Calculated properties

r²SCAN run on La₄Rh₃ (I4̄3d), +1.5% (110) biaxial strain finished: mean atomic volume = 26.2 A^3/atom; vs experiment: unstrained La4Rh3 (I-43d): volume 25.70 Å³/atom (diffraction)
GGA-PBEsol run on Sc₅AlN₆ (P6̄m2) finished: formation energy per atom = -1.78 eV per atom
PBE+D3(BJ) run on WReS₂Se₂ (P3m1) finished: mean atomic volume = 18.3 A^3/atom
GGA-PBEsol run on BaH₂GeO₄ (I4̄2d), under an applied pressure of 6 GPa finished: mean atomic volume = 11.8 A^3/atom
GGA-PBEsol run on RuTeSe (Pmn21) finished: K0 = 133 GPa
GGA-PBEsol run on rock salt niobium mononitride (remark: without LO-TO splitting) finished: highest Γ-point phonon frequency = 409 cm-1
PET-OMAD-S (machine-learned potential) run on ordered Al₀.₆In₀.₄As₀.₆Sb₀.₄ (Cm) finished: formation energy per atom = -0.21 eV per atom
GGA-PBEsol run on RbPbI₃ (rubidium lead triiodide) (Pnma) finished: mean atomic volume = 41.8 A^3/atom
GGA-PBE run on Cu₃TaAs₂I₂ (Cmm2), +0.75% (010) biaxial strain finished: calculated lowest direct bandgap = 0.847 eV
PET-MAD-S 1.6 (machine-learned potential) run on ordered Ge₀.₂₅Si₀.₇₅ (P2/m), +2.4% (001) biaxial strain finished: lowest zone-center optical phonon frequency (negative if imaginary) = 89.94 cm-1
PBE0 run on HfWO₅ (Pm) finished: calculated E_gap = 3.58 eV
MACE-MPA-0 (machine-learned potential) run on LaNi₂Ge₂ (I4/mmm) finished: mean atomic volume = 17.5 A^3/atom
GGA-PBE run on LaInSb (I41md), at 2 GPa finished: relative change in volume ΔV/V0 = -3.989 %
GGA-PBEsol run on ordered BiBr₀.₅I₀.₅Cl₂, 2D sheet finished: unit-cell edge length a = 7.005 angstrom, cell length b = 7.139 angstrom, average nearest-neighbor distance = 2.768 angstrom, thickness d from the bottommost to the topmost atom = 3.622 angstrom, d_min(Bi–first shell) = 2.697 angstrom, d_max from Bi to its first coordination shell = 3.060 angstrom
HSE06@PBE run on ordered Sn₀.₅Si₀.₅AlO₃ (R3) finished: calculated E_gap = 3.03 eV
r²SCAN run on Pb6C5Ge (Pmm2) finished: crystallographic density Dx = 9.249 g cm⁻³, average nearest-neighbor distance = 2.340 angstrom, unit-cell edge length a = 3.814 angstrom, cell length b = 11.75 angstrom, c lattice constant = 5.512 angstrom, first-shell ⟨d⟩ at the Pb site = 2.326 angstrom